Simulation summary

Formula	Symmetry	System	Functional	Remark	Result	measured
Fr2RbNbTe4	I-42m, no. 121	neutral antisite Rb on the Fr sublattice (Rb_{Fr}), 32-atom cell	hybrid DFT (HSE06)	-	theoretical largest energy gap near the Fermi level 1.920 eV; theoretical gap between the highest occupied and lowest unoccupied levels 1.920 eV	-
AuAsS4	P-1, no. 2	Ge replacing As (Ge_{As}), 16.7% Ge	DFT (r2SCAN)	-	theoretical largest energy gap near the Fermi level 1.066 eV; theoretical gap between the highest occupied and lowest unoccupied levels 0.000 eV	-
ordered Cd0.5Zn0.5Te	R3m, no. 160	Cu replacing Cd (Cu_{Cd}), 1 in 7	MS0	-	theoretical largest energy gap near the Fermi level 0.897 eV; theoretical gap between the highest occupied and lowest unoccupied levels 0.000 eV	-
Pb2Bi2Se5	P-3m1, no. 164	-	PBE0	-	theoretical largest energy gap near the Fermi level 1.508 eV; theoretical gap between the highest occupied and lowest unoccupied levels 1.508 eV	-
ZnAlNO	Pmc21, no. 26	Cl replacing O (Cl_{O}), 1 in 8	r2SCAN+rVV10	-	theoretical largest energy gap near the Fermi level 2.308 eV; theoretical gap between the highest occupied and lowest unoccupied levels 0.000 eV	-
ordered Sc0.125In0.375Al0.5N	C2, no. 5	C replacing N (C_{N}) (site 1 of 4), 1 in 16	r2SCANh	-	theoretical largest energy gap near the Fermi level 1.047 eV; theoretical gap between the highest occupied and lowest unoccupied levels 0.953 eV; net spin magnetisation per cell 1 Bohr magnetons; highest spin moment of any atom 0.309 Bohr magnetons	-
ordered AlP0.2As0.4Sb0.4	R3m, no. 160	-	hybrid DFT (HSE06)	-	theoretical largest energy gap near the Fermi level 1.241 eV; theoretical gap between the highest occupied and lowest unoccupied levels 1.241 eV	-
ordered Sn0.125Ge0.875Se0.125Te0.875	P1, no. 1	neutral missing Ge atom (v_{Ge}) (site 4 of 7), 32-atom cell	B1WC	doubtful	theoretical largest energy gap near the Fermi level 0.355 eV; theoretical gap between the highest occupied and lowest unoccupied levels 0.000 eV	-
Cs2PdH2	I4/mmm	-	B3LYP	-	theoretical largest energy gap near the Fermi level 2.440 eV; theoretical gap between the highest occupied and lowest unoccupied levels 2.440 eV	-
BeCdO2	I-42d	-	hybrid DFT (HSE06)	-	theoretical largest energy gap near the Fermi level 2.925 eV; theoretical gap between the highest occupied and lowest unoccupied levels 2.925 eV	-
YScGa2N4	P2/m	neutral N vacancy (next to 3 Ga, 1 Sc and 2 Y), 32-atom cell	DFT (LDA)	doubtful: the moment doesn't fit the electron count, so bands are partly filled on this k-mesh	theoretical largest energy gap near the Fermi level 0.861 eV; theoretical gap between the highest occupied and lowest unoccupied levels 0.000 eV	-
CsK2YI6	R3	neutral Cs-on-K antisite (site 1 of 2), 30-atom cell	hybrid DFT (HSE06)	-	theoretical largest energy gap near the Fermi level 4.560 eV; theoretical gap between the highest occupied and lowest unoccupied levels 4.560 eV	-
Mg2Cd4S5Se	Cm, no. 8	neutral Mg self-interstitial (Mg_{i}), 36-atom cell	hybrid DFT (HSE06)	doubtful	theoretical largest energy gap near the Fermi level 1.717 eV; net spin magnetisation per cell 0.000 Bohr magnetons	-
Cs3ZnH5	I4/mcm, no. 140	Ga replacing Zn (Ga_{Zn}), 1 in 4	r2SCAN+D3(BJ)	-	theoretical largest energy gap near the Fermi level 2.815 eV; theoretical gap between the highest occupied and lowest unoccupied levels 0.000 eV	-
AtCl3	Cmc21, no. 36	-	HSE06+D3(BJ)	-	theoretical largest energy gap near the Fermi level 2.387 eV; theoretical gap between the highest occupied and lowest unoccupied levels 2.387 eV	-
Hf2PtS4Se2	P3m1, no. 156	-	LAK	-	theoretical largest energy gap near the Fermi level 0.812 eV; theoretical gap between the highest occupied and lowest unoccupied levels 0.812 eV	-
YScAs2O8	I-4m2, no. 119	neutral antisite Y on the Sc sublattice (Y_{Sc}), 48-atom cell	DFT-PBEsol	-	theoretical largest energy gap near the Fermi level 3.946 eV; theoretical gap between the highest occupied and lowest unoccupied levels 3.946 eV	-
K2PtCl6-type rubidium hafnium chloride	-	Ta replacing Hf (Ta_{Hf}), 1 in 4	r2SCAN+D3(BJ)-ATM	-	theoretical largest energy gap near the Fermi level 3.412 eV; theoretical gap between the highest occupied and lowest unoccupied levels 0.000 eV	-
Sc2CdSe4	I41/amd, no. 141	-	HISS	-	theoretical largest energy gap near the Fermi level 1.802 eV; theoretical gap between the highest occupied and lowest unoccupied levels 1.802 eV	-
ZrVO4	C2/m	F substituting for O (site 2 of 4), 6.25% F	DFT-PBEsol	doubtful	theoretical largest energy gap near the Fermi level 2.322 eV	-
2H-gallium phosphide	-	Cl replacing P (Cl_{P}), 1 in 18	hybrid DFT (HSE06)	-	theoretical largest energy gap near the Fermi level 1.561 eV	GaP (P63mc): band gap = 2.19 eV (nanostructure, film, 10 K, photoluminescence excitation)
ordered W0.5Mo0.5S2	Cm, no. 8	As replacing S (As_{S}) (site 1 of 4), 1 in 24	rVV10	-	theoretical largest energy gap near the Fermi level 0.730 eV; theoretical gap between the highest occupied and lowest unoccupied levels 0.000 eV	undoped W0.5Mo0.5S2 (alloy, P63/mmc): band gap = 1.4 eV (photoluminescence at ambient conditions)
CaTl2Br4	P-1, no. 2	neutral missing Br atom (v_{Br}) (2-fold site), 35-atom cell	B1WC	-	theoretical largest energy gap near the Fermi level 2.754 eV; theoretical gap between the highest occupied and lowest unoccupied levels 1.109 eV; net spin magnetisation per cell 1 Bohr magnetons; highest spin moment of any atom 0.096 Bohr magnetons	-
LN-type zinc metatitanate	-	W replacing Ti (W_{Ti}), 1 in 8	hybrid DFT (HSE06)	-	theoretical largest energy gap near the Fermi level 2.989 eV; theoretical gap between the highest occupied and lowest unoccupied levels 0.516 eV; net spin magnetisation per cell 2 Bohr magnetons; highest spin moment of any atom 1.389 Bohr magnetons	undoped ZnTiO3 (R-3): band gap = 3.1 eV
CaLaFeSnO6	Pc	N substituting for O (site 6 of 6), 1 in 24	hybrid DFT (HSE06)	not the ground state	theoretical largest energy gap near the Fermi level 2.102 eV; theoretical gap between the highest occupied and lowest unoccupied levels 2.102 eV; net spin magnetisation per cell 19 Bohr magnetons; highest spin moment of any atom 4.177 Bohr magnetons	-
wurtz-stannite Cu2HgSiS4	-	-	hybrid DFT (HSE06)	-	theoretical largest energy gap near the Fermi level 1.640 eV; theoretical gap between the highest occupied and lowest unoccupied levels 1.640 eV	-
cesium hexafluoroiodate(V)	R-3, no. 148	-	DFT-PBEsol	-	theoretical largest energy gap near the Fermi level 4.095 eV; theoretical gap between the highest occupied and lowest unoccupied levels 4.095 eV	-
iodine monochloride	Cm, no. 8	neutral missing I atom (v_{I}) (next to 1 Cl and 1 I), 32-atom cell	HSE06+D3(BJ)	-	theoretical largest energy gap near the Fermi level 2.376 eV; net spin magnetisation per cell 1 Bohr magnetons; highest spin moment of any atom 0.154 Bohr magnetons	-
La2YLu3O9	P3m1, no. 156	Ba replacing Lu (Ba_{Lu}) (site 2 of 3), 1 in 9	hybrid DFT (HSE06)	-	theoretical largest energy gap near the Fermi level 4.902 eV; theoretical gap between the highest occupied and lowest unoccupied levels 0.000 eV; net spin magnetisation per cell 1 Bohr magnetons; highest spin moment of any atom 0.188 Bohr magnetons	-
B20 iron monosilicide	-	Ti replacing Fe (Ti_{Fe}), 12.5% Ti	PBE0	doubtful	theoretical largest energy gap near the Fermi level 1.282 eV; theoretical gap between the highest occupied and lowest unoccupied levels 1.282 eV	undoped FeSi (cubic, P213): band gap = 0.06 eV (approximate, below 100 K; gap closes at higher temperature)
monoclinic yttrium oxide	C2/m, no. 12	Au replacing Y (Au_{Y}) (site 1 of 3), 16.7% Au	SCAN	doubtful: the cells may differ in a second way, such as a distortion that only some of them made, so their differences needn't come from the stated change	theoretical largest energy gap near the Fermi level 2.632 eV; theoretical gap between the highest occupied and lowest unoccupied levels 2.632 eV	undoped Y2O3 (Ia-3): band gap = 5.6 eV (approximate)
InGaZnO4	R3m	Au substituting for Ga, 1 in 4	hybrid DFT (HSE06)	-	theoretical largest energy gap near the Fermi level 2.889 eV; theoretical gap between the highest occupied and lowest unoccupied levels 2.889 eV	undoped InGaZnO4 (R-3m): band gap = 3.27 eV (powder, optical gap)